DFT results

Calculations on ZnNiBr₄ in Cmcm with r2SCAN+rVV10 yield a maximum atomic magnetic moment μ_max of 1.55 Bohr magnetons, a magnetization of 0.00 T and an energy gain of the FM state over the most stable alternative spin configuration of -11 meV per magnetic atom.
Calculations on a (100) slab of CoGaAl₂O₆ in Pc (spin-unpolarized) with DFT (r2SCAN) yield a surface energy σ of 1.66 J m-2.
Calculations on Ca2CuNbO6 in P21/c with DFT (r2SCAN) yield an incompressibility of 169 GPa.
Calculations on FeSiO3 in P21/c with r2SCAN+U yield a magnetic moment per atom of 0.00 Bohr magnetons per atom.
As measured, Mg2As2O7 (C2/m) has a volume of 11.77 Å³/atom (diffraction). Calculations on magnesium pyroarsenate in P3̄ with DFT (r2SCAN) yield a mean atomic volume of 10.5 A^3/atom.
With DFT (r2SCAN), we obtain for a (111) slab of Ba₄Sr₄Ca₄H₅F₁₉ in P4̄2m a surface energy σ of 0.46 J m-2.
With derived from HSE06, and from the study of doping limits (r2SCAN, against HSE06's band edges), we obtain for ordered Mg₄.₅Hg₀.₅Al₂Se₈ in C2 a Fermi energy range ΔE_F between the two doping limits of 0.64 eV.
Calculations on CdF2·2H2O in I-4m2 with the RPA on parting layers (on PBEsol's orbitals, with r2SCAN+D4's spacing and relaxation) yield a RPA exfoliation energy of 82.5 meV/Å^2.
Calculations on ThW₂SiC in Cmcm with DFT (r2SCAN) yield a calculated density of 12.59 g/cc, a ΔE vs. competing phases of -36 meV/atom, an E_coh per atom of 7.26 eV atom⁻¹ and an electronic DOS g(E_F) of 0.36 per eV per atom.
With DFT (r2SCAN), we obtain for Sb4B3N3 in P321 a mean atomic volume of 22.5 A^3/atom.
Calculations on monocalcium aluminate in P2₁/m with hybrid DFT (HSE06) yield a computed E_gap of 6.89 eV.
Calculations on ordered ZrGe₀.₇₅Si₁.₂₅ in Amm2 with DFT (r2SCAN) yield a magnetic moment per atom of 0.00 Bohr magnetons per atom.